DFT results

* MgBrCl (P-3m1): r2SCAN+rVV10 ΔH_f -1.95 eV per atom
* Ni3Sb2Se2 (C2/m): r2SCAN meta-GGA density 7.66 g/cm^3, decomposition energy ΔE_d (compound minus competing phases) 46 meV atom⁻¹, cohesion energy 3.71 eV per atom, DOS(E_F) 0.60 per eV per atom
* simulated (HF)3(H2S)(NH2F): PySCF (PBE-D3) cluster binding energy per molecule 37.1 kJ/mol, relative many-body contribution to the interaction energy 37.1 %, max. bond length increase Δd(H–F) 20.0 pm
* Lu2C (R-3m): DFT (PBE) density 9.67 g/cm^3, decomposition energy ΔE_d (compound minus competing phases) -93 meV atom⁻¹, cohesion energy 5.75 eV per atom, DOS(E_F) 0.61 per eV per atom
* Cu Σ5(310) with B and Ti: DFT (PBE) grain boundary energy -1.07 J/m2, solute segregation energy -1.26 eV per solute, ΔE_seg of the most weakly bound solute -1.19 eV, expansion normal to the grain boundary 1.11 Å
* Pt2ZnSi (P63/mmc), (10-12)-oriented surface: r2SCAN meta-GGA surface formation energy 1.31 J/m2
* Pa2Mo (I4/mcm), (101)-oriented surface: r2SCAN+rVV10 E_vac − E_F 3.67 eV
* Ir3In2GaB (Amm2): r2SCAN meta-GGA density 13.21 g/cm^3, decomposition energy ΔE_d (compound minus competing phases) 27 meV atom⁻¹, cohesion energy 5.35 eV per atom, DOS(E_F) 0.25 per eV per atom
* Ba2Rh9B6 (P6/mmm): DFT (PBE) ΔH_f -0.46 eV per atom
* TiC on 1.8 nm HfO2 and 0.74 nm SiO2, contact plane with 4 Pt: our DFT code (LDA) gate voltage at threshold 0.796 V, Q_ch/q 0.0185 10¹²/cm², effective work function φ_eff 5.00 eV, ideal work of adhesion 0.297 J/m2
* Ba2TeI2 (P-3m1), (0001)-oriented surface: r2SCAN+rVV10 E_vac − E_VBM 6.53 eV
* CH3-terminated Si(111) at a strain of −2.5%: DFT (PBEsol) E_grafting 0.386 eV per site
* ScPd3H (Pm-3m), (221) surface: r2SCAN+rVV10 surface formation energy 1.70 J/m2
* LuYPt2 (Fm-3m), non-spin-polarized: r2SCAN meta-GGA ΔH_f -1.30 eV per atom
* 4-µm-thick 3C-AlGaN2 drift layer with a doping concentration of 1 × 10¹⁶ cm⁻³: VASP (PBE) reverse bias at breakdown 857 V, common logarithm of the tunnelling current at the onset of breakdown -5.63 A/cm², field at which the electron impact ionization coefficient reaches 10⁴ cm⁻¹ 3.42 MV/cm, electron drift velocity v_d at breakdown 1.03 10⁷ cm/s, E_th for impact ionization by holes 3.81 eV
* ordered TlIn0.5Ga0.5F3 (Fm-3m): r2SCAN+rVV10 magnetic moment per atom 0.00 Bohr magnetons per atom
* Cd2Sb2O7 (Imma): HSE06 hybrid DFT calculated bandgap 2.60 eV
* BeO (Pbam), (100)-oriented surface: r2SCAN+rVV10 surface formation energy 1.42 J/m2
* BiO2 (Fm-3m): DFT (PBE) ΔH_f -0.84 eV per atom
* La2Ac (P6/mmm): DFT (PBE) calculated bandgap 0.00 eV
* ZrSe4I (Cmc21): optB86b-vdW cell volume per atom 28.9 Å^3/atom
* 10^20.46 cm⁻³ Nb-doped WS2 from growth at 1100 °C and anion share 0.85: VASP (PBEsol with hybrid band edges) (remark: an upper limit) log10(compensating charge concentration [cm^-3]) 12
* MoGa4 (Im-3m), (211)-oriented surface: r2SCAN meta-GGA surface formation energy 1.52 J/m2
* CuGaSe2, doped with 10^19 cm⁻³ P, grown at 850 °C with anion share 1 and copper share 1: VASP (PBEsol with hybrid band edges) log10 of the hole concentration in cm⁻³ 18.29, acceptor ionization energy 0.0408 eV, μ − μ_sat -0.197 eV
* CaZnP2O7 (C2): r2SCAN meta-GGA cell volume per atom 11.6 Å^3/atom
* high-temperature hexagonal BaAl2O4: HSE06 hybrid DFT calculated minimum direct energy gap 5.77 eV; vs measured: BaAl2O4 (P63): optical gap 6.5 eV (roughly, at 10 K, by ultraviolet excitation spectroscopy, on a powder)
* Ba2YTaO6 (I4/m): r2SCAN meta-GGA ΔH_f -3.48 eV per atom
* GdOBr (Pmmn): r2SCAN+rVV10 magnetic moment per atom 0.00 Bohr magnetons per atom
* ottemannite Sn2S3 (Pnma), (101)-oriented surface: r2SCAN+rVV10 surface formation energy 0.29 J/m2
* BiICl2 (C2/m): vdW-DF3-opt2 decomposition energy ΔE_d (compound minus competing phases) 10 meV atom⁻¹
* BaAuBi (P-6m2), (10-12)-oriented surface: r2SCAN+rVV10 surface formation energy 0.74 J/m2
* Ta6CN2 (P-31m), (10-10)-oriented surface: r2SCAN meta-GGA E_vac − E_F 3.91 eV